First-principles data

MACE-MPA-0 (machine-learned potential) predicts that PdCu [R-3m] has a formation energy of -0.09 eV per atom. When PdCu (Pm-3m) is measured, the formation enthalpy is -25.3 kJ/mol. optB86b-vdW predicts that the (110) surface of Al4Ni [I4/mmm, #139] (slab thickness = 7.8 Å) (remark: doubtful: it includes the strain energy of another functional's geometry) has a surface energy of 1.44 J/m². rVV10 predicts that the V_S^0 defect (next to 3 Mo) in Mo3NbS3Se5 [Cm, #8] (24-atom supercell) has a density of states within about 0.4 eV of the Fermi level of 0.424 states/eV per atom. r²SCAN+D3(BJ) predicts that Al3Ga4N7 [Cm, #8] has a calculated widest gap near the Fermi level of 3.220 eV and a calculated gap between filled and empty levels of 3.220 eV. DFT (LDA) predicts that the (100) surface of Cu2O8Ru3 [C2/m, #12] (slab thickness = 9.4 Å) (remark: doubtful) has a work function of 5.63 eV. PET-MAD-S 1.6 (machine-learned potential) gives IrRh5Ti2 [I4/mmm, #139] a volume of 14.1 Å³ per atom. DFT-PBEsol predicts that AgAl8Au6CuLa4 [I-42m, #121] has a formation energy of -0.70 eV per atom. DFT-r2SCAN predicts that TiWO4 [Pnc2] has a density of states within about 0.4 eV of the Fermi level of 0.651 states/eV per atom and an energy of mixing from WO2 and TiO2 in the Pbcn structure of 112.5 meV/atom. r²SCAN+SOC gives the (010) surface of AsCuGa2Se2 [Cmc21, #36] (slab thickness = 3.4 Å) (remark: doubtful: it includes the strain energy of another functional's geometry) a surface energy of 0.31 J/m². MS-PBEl predicts that Cu2I4Zn [I-42m, #121] has a hole mass (harmonic mean over directions) of 0.733 m_e. DFT-HSE06 gives the (100) surface of SrCaCr2O8 [I-4m2] (11.1 Å film) a calculated smallest direct gap of 4.035 eV. DFT-PBEsol gives the (001) surface of orthorhombic europium(II) iodide [Pbca, #61] (slab thickness = 8.1 Å) an electron affinity of 2.16 eV.